Simulation summary

With HSE06, we obtain for AsGaO4 [I4_1md] a theoretical band gap of 2.39 eV.
Calculations on BaLiTe2 [P4/nmm] with PBE yield a theoretical band gap of 0.00 eV.
Calculations on Cl4Zr [P2/c] with PBE yield a theoretical band gap of 3.73 eV.
Calculations on InK3P2 [Ibam] with HSE06 yield a theoretical band gap of 1.55 eV.
With r²SCAN, we obtain for EuSb2O4Cl [P4/mmm] a theoretical band gap of 0.09 eV.
Calculations on CoS2Zn [P3m1] with HSE06 yield a theoretical band gap of 2.84 eV.
With HSE06, we obtain for Br6CuRhTl2 [Fm-3m] a theoretical band gap of 1.03 eV.
With HSE06, we obtain for AuCuI4 [C2/c] a theoretical band gap of 0.50 eV.
With r2SCAN+rVV10, we obtain for AgSbS2 [C2/c] a theoretical band gap of 1.12 eV. Experimentally, AgSbS2 (phase not stated) has a band gap of 1.73 eV.
With r2SCAN+rVV10, we obtain for NSeTa [R-3m] a theoretical band gap of 0.20 eV.
Calculations on Cl6PtTe2 [P-1] with HSE06 yield a theoretical band gap of 2.45 eV.
With r²SCAN, we obtain for KMn3O6 [P2/m] a theoretical band gap of 0.46 eV.
With r²SCAN, we obtain for Cr4Cu3O12Y [Im-3] a theoretical band gap of 0.32 eV.
Calculations on tetragonal Ruddlesden-Popper Hf2O7Sr3 with r2SCAN0 yield a theoretical band gap of 6.45 eV.
Calculations on CMnNU [Pnma] with HSE06 yield a theoretical band gap of 0.00 eV.
With r2SCANh, we obtain for LiNbO6Sc2 [R3] a theoretical band gap of 5.41 eV.
With r²SCAN, we obtain for LaNaO4Ti [Ama2] a theoretical band gap of 4.76 eV.
Calculations on stannite Cu2MnS4Sn with HSE06 yield a theoretical band gap of 1.29 eV. Measurements on it find a band gap of 1.59 eV (stannite, direct).
With HSE06, we obtain for BiRuSe [P2_1/c] a theoretical band gap of 0.94 eV.
Calculations on NaNiMnO4 [R-3m] with r²SCAN yield a theoretical band gap of 0.00 eV.
With HSE06, we obtain for Cs2LiO4V [Cmc2_1] a theoretical band gap of 5.63 eV. As measured, it has a band gap of 3.7 eV (orthorhombic Cmc21, powder, UV-vis-NIR diffuse reflectance).
Calculations on Cl3CsI2Th [Imma] with HSE06 yield a theoretical band gap of 4.15 eV.
Calculations on Hf3Lu2O9 [Cm] with PBE yield a theoretical band gap of 3.78 eV.
Calculations on Be4OF6 [C2] with DD-r2SCANH yield a theoretical band gap of 14.15 eV.
Calculations on D-type Er2O7Si2 with HSE06 (remark: 4f levels left out) yield a theoretical band gap of 6.72 eV.
With GW (G0W0@r2SCAN), we obtain for LaLuTe3 [Cmcm] (start: r²SCAN) a theoretical band gap of 1.07 eV.
Calculations on AcLiS4Si [Ama2] with HSEsol yield a theoretical band gap of 3.74 eV.
Calculations on AgFHg4O4 [C2/c] with DD-r2SCANH with spin-orbit coupling yield a theoretical band gap of 2.41 eV.
With HSE06, we obtain for Ag2BiLuS4 [R-3m] a theoretical band gap of 1.54 eV.
Calculations on Ge3InTe [P-3m1] with HSE06 yield a theoretical band gap of 0.40 eV.
Calculations on BaO4PbRa [P4/mmm] with HSE06 yield a theoretical band gap of 2.13 eV.
Calculations on RuSnW [F-43m] with HSE06 yield a theoretical band gap of 0.38 eV.